Calculated properties

RbNaSiO3 in Cc by r2SCAN => ΔH_f -2.50 eV per atom
fluorite-type PtAl₂ by r2SCAN+rVV10 => ΔH_f -0.94 eV per atom [experimental value: formation enthalpy -252 kJ/mol (quoted from the de Boer and Pretorius compilations)]
tetragonal SrRhSi in P4/nmm by r2SCAN+rVV10 => ΔH_f -0.83 eV per atom
MgHg2Cd3Zn2 in Amm2 by r2SCAN => ΔH_f 0.03 eV per atom
D022 TiAl₃ by r2SCAN => ΔH_f -0.43 eV per atom [experimental value: formation enthalpy -35 kcal/mol (298 K)]
rhombohedral Ba₂BiF₄ in R3m by r2SCAN+rVV10 => ΔH_f -3.56 eV per atom
orthorhombic SrCa₂Pt in Cmcm by r2SCAN => ΔH_f -0.60 eV per atom
L-SbOF by r2SCAN+D4 => ΔH_f -1.90 eV per atom
hexagonal Nb₃AsTe₃ in P6₃/m by r2SCAN => ΔH_f -0.64 eV per atom
BiB3O6 in R3 by HSE06 => ΔH_f -2.18 eV per atom
rhombohedral Bi₂SeS₂ in R-3m by r2SCAN+D4 => ΔH_f -0.41 eV per atom
Sc3Cd3CN in P3m1 by PBEsol => ΔH_f -0.77 eV per atom
hexagonal WMoTe₄ in P-6m2 by rev-vdW-DF2 => ΔH_f -0.15 eV per atom
NbS2Cl2 in Cc by r2SCAN+rVV10 => ΔH_f -1.27 eV per atom
tetragonal NaCaPdH₄ in I4mm by r2SCAN => ΔH_f -0.40 eV per atom
rhombohedral SrLuTcH₆ in R3m by r2SCAN => ΔH_f -0.55 eV per atom
triclinic Sr₃OI₃Cl in P-1 by r2SCAN+rVV10 => ΔH_f -2.42 eV per atom
monoclinic Ba₈Hf₇TiO₂₄ in C2/m by r2SCAN => ΔH_f -3.62 eV per atom
Tl2TaMoS4 in P-6m2 by rev-vdW-DF2 => ΔH_f -0.80 eV per atom
rhombohedral Y₂ZrH₈ in R-3m by r2SCAN => ΔH_f -0.66 eV per atom
cubic Y₃MgH₈ in Pm-3m by r2SCAN => ΔH_f -0.62 eV per atom
orthorhombic CsTiBO₄ in Imm2 by r2SCAN => ΔH_f -2.78 eV per atom
trigonal Sn₃SeI₂Br₂ in P-3m1 by r2SCAN+rVV10 => ΔH_f -0.59 eV per atom
β-ZrNCl by r2SCAN+rVV10 => ΔH_f -2.19 eV per atom